Formula, Symmetry, experimental value, Functional, Volume [Å³ per atom]
orthorhombic InSrPO4, "Pnma, #62", -, r2SCAN+rVV10, 15
monoclinic KTaWO6 (potassium tantalum tungsten oxide), "Cm, #8", -, r2SCAN, 13
TiCo2Si2, I4/mmm, -, r2SCAN, 13
Sn2O3, Pmn21, -, LDA, 15
monoclinic Cd2Cl5CN, "Cm, #8", -, r2SCAN+rVV10, 28
monoclinic KLi3Se2 (potassium lithium selenide), "C2/m, #12", -, PBEsol, 22
trigonal Nb2Na2TeS3, "P3m1, #156", -, r2SCAN, 20
tetragonal SrInGaO4 (strontium indium gallium oxide), "I-4, #82", -, HSE06, 16
LaAsTe, Pnma, "volume 28.05 Å³/atom (153 K, diffraction)", r2SCAN+D4, 29
tetragonal Au2S3O12, "P-42c, #112", -, r2SCAN+rVV10, 20
cubic intermetallic YbSc3, "Pm-3m, #221", -, r2SCAN, 27
monoclinic HgCdP4 (mercury cadmium phosphide), "Pc, #7", -, r2SCAN+rVV10, 23
hexagonal Cs3Li2SnAs3 (cesium lithium tin arsenide), "P-62m, #189", -, r2SCAN+rVV10, 33
orthorhombic intermetallic VMo11, "Immm, #71", -, r2SCAN, 15
tetragonal intermetallic Ti3In4, "P4/mbm, #127", -, PBEsol, 20
trigonal KCsTeO3, "P-3m1, #164", -, r2SCAN, 23